First-principles data

HSEsol predicts that monoclinic AlNa3F6 has a static εr of 7. Experiment gives it a static permittivity of 6 (bulk value).

HSE06+D3 predicts that thenardite (Na2SO4) [Fddd] has a static εr of 5. Experiment gives it a static permittivity of 7.9 (298 K).

r2SCAN gives antifluorite Na2Se an a of 6.799 Å. Experiment gives it a = 6.81 Å (fluorite, X-ray diffraction).

r2SCAN0 predicts that bromellite (BeO) (remark: the highest polar mode's) has a frequency of the q = 0 transverse optical mode of 757 cm⁻¹. In experiments on it, the zone-centre TO phonon is 723 cm⁻¹ (wurtzite (bromellite), E1).

r2SCAN+D3 gives B33 PdZr a V/N of 19 Å³/atom.

r2SCANh predicts that Nb2K4S11 [Pca21] has an a of 13.268 Å, a lattice parameter b of 7.486 Å and a lattice constant c of 18.085 Å. As measured, Nb2K4S11 (Pca21) has a = 13.107, b = 7.471, c = 17.966 Å (293 K, diffraction, on the paper's own axes).

optB86b-vdW predicts that C15b Ni5Zr has a formation energy from the elements of -0.3 eV per atom. In experiments on it, the formation enthalpy is -209.9 kJ/mol (powder, calorimetry).

SCAN gives CaZnOS [P63mc] a V/N of 17 Å³/atom.

LC-ωPBE predicts that In2Na2GeSe6 [Cc] (on the r2SCAN+rVV10 structure) has a theoretical Eg of 7.1 eV. Measurements on it find a band gap of 2.47 eV (monoclinic).

HSE06, corrected for spin-orbit coupling predicts that beta-Ag2Te [P21/c] has a formation energy from the elements of -0.2 eV per atom. Experimentally, Ag2Te (P21/c) has a formation enthalpy of -37.2 kJ/mol (298 K).

HSE06 gives B20 AlPt a formation energy from the elements of -1.2 eV per atom. Experiment gives it a formation enthalpy of -47.95 kcal/mol (298 K).

PBEsol predicts that Hg3Se2Br2 [C2/m] has an a of 17.371 Å, a lattice parameter b of 9.349 Å, a lattice constant c of 9.947 Å and a lattice angle β of 90.90 deg. Experimentally, it has a = 17.529, b = 9.408, c = 9.775 Å (on the paper's own axes).